DFT results

When NdTlSb2 (space group Pmmn) (no spin) is calculated with r2SCAN+rVV10, the volume is 31.1 Å³/atom.

We ran DFT-r2SCAN on intermetallic Li3Ca4Zn5 (space group Pm, monoclinic) and found that its volume is 22.4 Å³/atom.

We ran DFT-r2SCAN on n = 3 Ruddlesden–Popper Sr4Ti3O10 and found that its volume is 12.6 Å³/atom.

When thallium calcium fluoride (Tl2CaF4) (space group Pbam, orthorhombic) is calculated with DFT-r2SCAN, the volume is 19.1 Å³/atom.

When intermetallic Ba3Tl2Pb7 (space group C2/m, monoclinic) is calculated with DFT-r2SCAN, the volume is 34.1 Å³/atom.

Measurements on DyB2C2 (P4/mbm) find a volume of 10.11 Å³/atom (diffraction). When DyB2C2 (space group P4/mbm) is calculated with DFT-r2SCAN, the volume is 10.1 Å³/atom.

When FeHfO3 (space group R-3) is calculated with DFT-PBE, the volume is 11.9 Å³/atom.

When intermetallic Nb2MoPt (space group Ama2, orthorhombic) is calculated with DFT-r2SCAN, the volume is 16.7 Å³/atom.

When RaSrAt4 (space group Pm, monoclinic) is calculated with DFT-r2SCAN, the volume is 51.8 Å³/atom.

When cesium lanthanum copper telluride (CsLaCuTe3) (space group Cmcm, orthorhombic) is calculated with r2SCAN+rVV10, the volume is 36.5 Å³/atom.

When intermetallic K8Au7 (space group Pm-3m, cubic) is calculated with DFT-PBE, the volume is 34.7 Å³/atom.

Experiment gives HgF2 (Fm-3m) a volume of 14.17 Å³/atom (diffraction). We ran DFT-r2SCAN on mercury fluoride (HgF2) (space group P4/mmm, tetragonal) and found that its volume is 14.6 Å³/atom.